| Formula | Symmetry | Case | expt. | Functional | Remark | Result |
|---|---|---|---|---|---|---|
| SiZn | Pnma | on the lattice of MgSi | - | r2SCAN | - | D(E) averaged from about 0.4 eV below to about 0.4 eV above E_F 0.259 states/eV per atom |
| CoMnRuSn | Pmmm | - | - | HSEsol | - | D(E) averaged from about 0.4 eV below to about 0.4 eV above E_F 0.417 states/eV per atom; spin polarisation near the Fermi level -25.77 %; maximum phonon frequency at Γ (simulation cell) 270.5 1/cm; largest on-site spin moment 4.112 Bohr magnetons |
| Al₂IrTi | Cmmm | - | - | PBEsol | doubtful: it relaxed to a cell whose proportions differ from the given one's by over 8% | D(E) averaged from about 0.4 eV below to about 0.4 eV above E_F 0.632 states/eV per atom; maximum phonon frequency at Γ (simulation cell) 385.2 1/cm |
| TiV₁₀Zr | C2/m | - | - | HSE06 | - | D(E) averaged from about 0.4 eV below to about 0.4 eV above E_F 1.092 states/eV per atom; maximum phonon frequency at Γ (simulation cell) 294.4 1/cm |
| AgAuPt₂Zr₈ | I4/mmm | -2.4% biaxial strain in the (100) plane, other dimensions held | - | r2SCAN | - | D(E) averaged from about 0.4 eV below to about 0.4 eV above E_F 0.563 states/eV per atom; E_strained − E_unstrained 22.26 meV/atom; avg. in-plane stress (+ = tension) -7.625 GPa |
| Au₅Cr | Cmmm | -2.25% biaxial strain in the (001) plane | - | r2SCAN+rVV10 | - | D(E) averaged from about 0.4 eV below to about 0.4 eV above E_F 0.324 states/eV per atom; largest on-site spin moment 3.923 Bohr magnetons |
| Nb₂PdPt₃Ti₆ | I4mm | - | - | r2SCAN | - | D(E) averaged from about 0.4 eV below to about 0.4 eV above E_F 1.081 states/eV per atom; maximum phonon frequency at Γ (simulation cell) 287.6 1/cm |
| As₂Ge₂TaTi | P4mm | - | - | r2SCAN | - | D(E) averaged from about 0.4 eV below to about 0.4 eV above E_F 0.269 states/eV per atom; maximum phonon frequency at Γ (simulation cell) 303.3 1/cm |
| TiTaCN | P31m | on the lattice of VTaCN | - | rev-vdW-DF2 | - | D(E) averaged from about 0.4 eV below to about 0.4 eV above E_F 0.427 states/eV per atom |
| CuIr₂Rh₂RuW₂ | C222 | - | - | PBEsol | - | D(E) averaged from about 0.4 eV below to about 0.4 eV above E_F 0.650 states/eV per atom; G_VRH 167.7 GPa; Young's modulus (Voigt–Reuss–Hill average) 429.4 GPa; maximum phonon frequency at Γ (simulation cell) 236.0 1/cm; enthalpy of mixing ΔH_mix from the I4̄m2 end members WCuIrRh and WRuIrRh 16.41 meV/atom; Poisson's ratio ν_H in the Hill approximation 0.281 |
| AlAuLa₄ | P4/mmm | - | - | r2SCAN | - | D(E) averaged from about 0.4 eV below to about 0.4 eV above E_F 1.081 states/eV per atom |
| Al2Pt | I4/mcm | - | - | PBEsol | - | D(E) averaged from about 0.4 eV below to about 0.4 eV above E_F 0.390 states/eV per atom; intraband plasma frequency ω_p (isotropic average) 7.192 eV; Drude ħω_p (ab-plane component) 7.754 eV; unscreened plasma frequency along c 5.909 eV; directionally averaged resistivity–mean free path product 9.060 10⁻¹⁶ Ω m²; basal-plane ρλ 8.008 10⁻¹⁶ Ω m² |
| FeLaSi₂ | C2/m | - | - | r2SCAN | - | D(E) averaged from about 0.4 eV below to about 0.4 eV above E_F 0.731 states/eV per atom |
| CuSeO3 | P21/m | - | CuSeO3 (monoclinic, P21/c): ordered moment = 0.46 μB (for Cu, 1.5 K, neutron diffraction) | PBEsol | - | D(E) averaged from about 0.4 eV below to about 0.4 eV above E_F 0.460 states/eV per atom; spin polarisation near the Fermi level -16.16 %; largest on-site spin moment 0.381 Bohr magnetons |
| CaPd2As4 | I4/mmm | - | - | PBEsol | - | D(E) averaged from about 0.4 eV below to about 0.4 eV above E_F 0.354 states/eV per atom; maximum phonon frequency at Γ (simulation cell) 288.7 1/cm |
| Cu₅Ge | P2/m | - | - | LDA | - | D(E) averaged from about 0.4 eV below to about 0.4 eV above E_F 0.306 states/eV per atom |
| FeRh2In | R-3m | +2% biaxial strain in the (0001) plane | - | LDA | not the ground state | D(E) averaged from about 0.4 eV below to about 0.4 eV above E_F 1.219 states/eV per atom; largest on-site spin moment 3.190 Bohr magnetons |
| LaMgPdSi₂ | F222 | - | - | WC | - | D(E) averaged from about 0.4 eV below to about 0.4 eV above E_F 0.275 states/eV per atom |
| CdMgSc₈Zr₂ | I4/mmm | +1.6% biaxial strain in the (110) plane | - | r2SCAN+D3(BJ) | - | D(E) averaged from about 0.4 eV below to about 0.4 eV above E_F 1.328 states/eV per atom; E_strained − E_unstrained 5.088 meV/atom; avg. in-plane stress (+ = tension) 2.068 GPa |
| AlC₂Zr₃ | P6₃/mmc | on the lattice of Ti3AlC2 | - | r2SCAN+SOC | - | D(E) averaged from about 0.4 eV below to about 0.4 eV above E_F 0.368 states/eV per atom |
| CoNNi₂Pt | P4/mmm | - | - | PBEsol+SOC | not the ground state | D(E) averaged from about 0.4 eV below to about 0.4 eV above E_F 1.380 states/eV per atom; largest on-site spin moment 1.209 Bohr magnetons; max. abs. orbital moment on a single atom 0.057 Bohr magnetons |
| Ag₂BaCd₄SrZn₂ | Amm2 | - | - | SOGGA | - | D(E) averaged from about 0.4 eV below to about 0.4 eV above E_F 0.550 states/eV per atom |
| Mo₃S₈Te | R3̄m | - | - | rev-vdW-DF2 | - | D(E) averaged from about 0.4 eV below to about 0.4 eV above E_F 0.683 states/eV per atom; spin polarisation near the Fermi level 7.49 %; largest on-site spin moment 0.499 Bohr magnetons |
| Ca₂Ni₂Zn | C2/m | - | - | PBEsol+SOC | - | D(E) averaged from about 0.4 eV below to about 0.4 eV above E_F 0.565 states/eV per atom |
| La₄S₃Sn | I4/mmm | - | - | HSE06 | - | D(E) averaged from about 0.4 eV below to about 0.4 eV above E_F 0.346 states/eV per atom; G_VRH 40.67 GPa; Young's modulus (Voigt–Reuss–Hill average) 102.3 GPa; elastic constant C11 165.2 GPa; elastic constant C12 19.53 GPa; elastic constant C13 21.10 GPa |
| AgBi₂Pt | P3̄m1 | - | - | WC | - | D(E) averaged from about 0.4 eV below to about 0.4 eV above E_F 0.382 states/eV per atom |
| CuS | P6₃mc | - | - | OFR2 | - | D(E) averaged from about 0.4 eV below to about 0.4 eV above E_F 0.798 states/eV per atom |
| Al₂As₃GaInSb | Cm | - | - | WC | - | D(E) averaged from about 0.4 eV below to about 0.4 eV above E_F 0.414 states/eV per atom |
| TaRuNiCu | P-1 | - | - | PBEsol | - | D(E) averaged from about 0.4 eV below to about 0.4 eV above E_F 0.354 states/eV per atom; maximum phonon frequency at Γ (simulation cell) 261.8 1/cm |
| Hf₂PdSb₃ | P4̄m2 | - | - | HSE06 | - | D(E) averaged from about 0.4 eV below to about 0.4 eV above E_F 0.392 states/eV per atom |
| LiPd2Au9 | P-3m1 | - | - | LDA | - | D(E) averaged from about 0.4 eV below to about 0.4 eV above E_F 0.337 states/eV per atom |
| CaEu₃Mg₂ | P4/mmm | - | - | PBEsol | - | D(E) averaged from about 0.4 eV below to about 0.4 eV above E_F 3.135 states/eV per atom; spin polarisation near the Fermi level 71.24 %; maximum phonon frequency at Γ (simulation cell) 185.9 1/cm; largest on-site spin moment 6.992 Bohr magnetons |